PBE predicts that Ag5Cl2PS4 [Amm2, orthorhombic] has a calculated bandgap energy of 1.32 eV. In experiments on it, the band gap is 2.71 eV (powder, UV-vis-NIR diffuse reflectance).
PET-OMAD-S (machine-learned potential) gives the (100) surface of Pt2GeSi [Pmn21] (3.6 Å film) a surface energy γ of 1.16 J/m^2.
AM05 predicts that a neutral Rh-site vacancy (V_Rh) in rutile rhodium dioxide (supercell of 24 atoms) has an average DOS within approximately ±0.4 eV of the Fermi level of 0.665 states/eV per atom.
RPBE gives N replacing O (N_O) in body-centered tetragonal zinc oxide (1 out of 16) (remark: doubtful: it includes the strain energy of another functional's geometry) a substitutional energy of 4.48 eV.
PBE gives rutile vanadium dioxide an average DOS within approximately ±0.2 eV of the Fermi level of 0.514 states/eV per atom, a near-EF spin polarization of 97.97 % and a maximum atom-resolved spin moment of 1.034 μ_B.
PBEsol gives a neutral W-site vacancy (V_W) in Si4TaW [Cmmm, orthorhombic] (supercell of 36 atoms) a mean outward relaxation of the nearest neighbours around the defect of -0.059 Å and a maximum atomic displacement in the host lattice of 0.084 Å.
PBEsol gives Nb2Zr [Fd-3m, cubic] a cell parameter a of 7.757 Å.
PBE gives the (110) surface of Ni2MnIn [Fm-3m] (8.4 Å film) a vacuum work function of 4.46 eV.
PBEsol+D3(BJ) predicts that the (010) face of ordered In0.75Ga0.25N [Cm, monoclinic] (3.4-Å-thick slab) has an E_vac − E_CBM of 3.93 eV.
r2SCAN gives a neutral Nb interstitial in SbNbO4 [Pna21] (48-atom cell, from the pure elements) a formation enthalpy of 1.31 eV.
LDA gives InS (indium monosulfide) [R3m, rhombohedral] an atomic volume of 25.0 Å3/atom. In the lab, InS (Pnnm) shows a volume of 23.29 Å³/atom (diffraction).
PW91 gives ZrTa3C4 [Pm-3m] (remark: doubtful: it includes the strain energy of another functional's geometry) an alloy formation enthalpy from the Fm-3m parent compounds TaC and ZrC of -7.294 meV atom⁻¹.
r²SCAN+D3(BJ) gives a two-dimensional crystal of O4Sn3Zn [I4mm, tetragonal] (3 monolayers) (remark: doubtful) an E_vac − E_CBM of 3.90 eV.
PBE predicts that Te (tellurium) [C2, monoclinic] has a cell parameter a of 7.763 Å, a unit-cell parameter b of 4.482 Å, a lattice parameter c of 5.954 Å, a theoretical density of 6.136 g/cm3, a nearest-neighbor distance averaged over all atoms of 2.887 Å and an average distance from Te to its 2 nearest neighbors of 2.888 Å. As measured, Te (hexagonal chains, P3121) has a density of 6.25 g/cm³ (298 K).
Stillinger-Weber (force field) gives CdTe (cadmium telluride) an atomic volume of 34.4 Å3/atom. Experimentally, it has a volume of 34.01 Å³/atom (diffraction).
PBE gives ordered ZrSn0.5Ge0.5O4 [I-42m, tetragonal] (remark: doubtful: the cell and its end members may not have kept one structure) an alloy formation enthalpy from the I-42m parent compounds Zr3GeO8 and Sn3GeO8 of 19.43 meV atom⁻¹.